| compound | symmetry | case | experiment | theory | volume [Å³ per atom] |
|---|---|---|---|---|---|
| monoclinic CaZn₃O₄ | Pm, #6 | - | - | r2SCAN | 13 |
| monoclinic TiTe₃ (titanium tritelluride) | P2₁/m, #11 | non-spin-polarized | - | r2SCAN+rVV10 | 27 |
| monoclinic Re₂AlSi | P2₁, #4 | - | - | r2SCAN | 14 |
| orthorhombic AgIO₃ (silver iodate) | Pnma, #62 | - | AgIO3 (Pca21): volume = 15.94 Å³/atom (diffraction) | r2SCAN | 15 |
| K2(NO3)I | R32 | - | - | r2SCAN | 26 |
| BiSbO3 | Pna21 | - | - | r2SCAN | 18 |
| Y5Al2Sb | Cmcm | - | - | r2SCAN | 28 |
| Mg2ScSbO6 | R3 | - | - | HSE06 | 11 |
| Pb4AlSb3O13 | R3m | - | - | r2SCAN | 13 |
| monoclinic Cs₃Ni₂P₂ | C2/m, #12 | - | - | r2SCAN+rVV10 | 28 |
| monoclinic Pb₄SeBr₆ | Cm, #8 | - | - | r2SCAN | 32 |
| trigonal Hf₂BiH₂ | P-3m1, #164 | - | - | rev-vdW-DF2 | 15 |
| trigonal LiZrTeSe | P3m1, #156 | - | - | HSE06 | 22 |
| orthorhombic MgGeN₂ (magnesium germanium nitride) | Pmc2₁, #26 | - | - | r2SCAN | 12 |
| hexagonal BaGaSi | P6/mmm, #191 | - | - | r2SCAN | 27 |
| tetragonal K₃MgF₅ | P4/mmm, #123 | - | - | r2SCAN | 16 |